Task: estimate the r2SCAN+D3(BJ) result for HfSnS2Te2 in P3m1.
Answer: a 3.835 Å, lattice parameter c 12.91 Å, theoretical density 6.227 g/cm3, mean nearest-neighbour distance 2.689 Å, minimum first-shell coordination distance d_min of S 2.551 Å and longest S bond length in the first coordination shell 2.631 Å

Task: estimate the B3PW91 result for La4O4TeS in Cmmm (+1.6% biaxial strain in the (100) plane, other dimensions held).
Answer: calculated band gap 3.6 eV

Task: estimate the GFN1-xTB (tight binding) result for gallium nitride in R3m (-0.8% biaxial strain in the (0001) plane).
Answer: E(ε) − E(0) 1.130 meV per atom and half-trace of the in-plane stress tensor (compression negative) -1.766 GPa

Task: estimate the PET-OMat-S (machine-learned potential) result for AgCNSe in Pnnm.
Answer: lowest zone-centre optic mode frequency (negative when imaginary) 18.22 cm^-1

Task: estimate the GGA-PBEsol result for La2SSe2 in Immm.
Answer: G_H 13.43 GPa, Young's modulus E in the Hill approximation 36.66 GPa, Poisson's ratio (Hill) 0.364, aggregate compressional wave velocity V_P 3.637 km/s and shear sound speed (polycrystalline) 1.679 km/s

Task: estimate the r²SCAN result for B2 PdAl in Pm-3m (+2.4% biaxial strain in the (001) plane, other dimensions held) (remark: without LO-TO splitting).
Answer: top zone-centre optical mode 209 cm^-1

Q: What does GGA-PBEsol give for PbHg2Zn2Se5 in I-4m2 (remark: without LO-TO splitting)?
A: The top zone-centre optical mode is 205 cm^-1.

Task: estimate the r²SCAN result for Y6Co4NiPd in I4/mmm (-1.2% uniaxial strain along [100]).
Answer: V/N 20 Å³/atom

Task: estimate the r²SCAN result for Ti4Zr4BiSb3 in Amm2.
Answer: formation energy per atom -0.5 eV per atom

Task: estimate the MACE-MPA-0 (machine-learned potential) result for Cu2GaScTe4 in I-4.
Answer: lowest zone-centre optic mode frequency (negative when imaginary) 49.06 cm^-1

Q: What does r²SCAN give for WPt5 in P-62m (+2% uniaxial strain along [1-100])?
A: The DOS within ~0.2 eV of E_F is 1.024 states/eV per atom, the E(ε) − E(0) is 4.584 meV per atom and the σ (uniaxial, tension positive) is 4.653 GPa.

Q: What does GGA-PBEsol give for Zr2AgAl in P4/mmm (+1% uniaxial strain along [110])?
A: The V/N is 19 Å³/atom.

Q: What does HSEsol+SOC give for Ta2NbRu in P4/mmm?
A: The V/N is 16 Å³/atom.

Task: estimate the LDA result for Nb2RhNiCu2Al2 in P-4m2.
Answer: formation energy per atom -0.4 eV per atom

Task: estimate the r²SCAN result for B19 TiPt (-2% biaxial strain in the (001) plane) (remark: without LO-TO splitting).
Answer: top zone-centre optical mode 280 cm^-1

Task: estimate the r²SCAN result for Ca3Ag2Si in P4/mmm (on the lattice of Ca3Ag2Ga).
Answer: DOS within ~0.2 eV of E_F 0.462 states/eV per atom, unscreened plasma energy averaged over polarisation directions 5.399 eV, unscreened plasma energy in the basal plane 5.967 eV, unscreened plasma frequency along c 4.028 eV, product of resistivity and electron mean free path, averaged over directions 13.68 10⁻¹⁶ Ω m² and basal-plane resistivity scaling figure of merit (ρ_0λ) 10.93 10⁻¹⁶ Ω m²

Task: estimate the SCAN+rVV10 result for VPd3 in Pm-3m (+1.6% biaxial strain in the (111) plane) (remark: not the ground state; doubtful).
Answer: E(ε) − E(0) 7.513 meV per atom

Task: estimate the r²SCAN result for InSbV2O8 in P2 (on the lattice of BiSbV2O8).
Answer: lowest zone-centre optic mode frequency (negative when imaginary) -97.79 cm^-1

Task: estimate the HSE result for BeZnSTe in R3m (+1.6% uniaxial strain along [0001], other dimensions held).
Answer: calculated lowest direct bandgap 1.674 eV

Task: estimate the PET-OMAD-S (machine-learned potential) result for Cu2CdTiS2Se2 in C2 (remark: without LO-TO splitting).
Answer: top zone-centre optical mode 399 cm^-1

Q: What does HSE give for Pd8Te in I4/mmm (+2% uniaxial strain along [001])?
A: The DOS within ~0.2 eV of E_F is 0.560 states/eV per atom, the E(ε) − E(0) is 1.692 meV per atom and the σ (uniaxial, tension positive) is 1.871 GPa.

Task: estimate the rev-vdW-DF2 result for AuS2Br in C2221.
Answer: V/N 27 Å³/atom

Q: What does r²SCAN give for MgSc2N in P63/mmc?
A: The DOS within ~0.2 eV of E_F is 0.945 states/eV per atom.

Q: What does r²SCAN give for Al5C3N in P63mc (remark: without LO-TO splitting)?
A: The top zone-centre optical mode is 894 cm^-1.
Experimentally, Al5C3N (P63mc) has a highest zone-centre phonon of 855 cm⁻¹ (powder, Raman backscattering).